Calculated properties

Formula, Theory, Calculated band gap [eV], experiment
B31 NiSi, PW91, 0.0, "band gap = 0 eV (a metal, no gap)"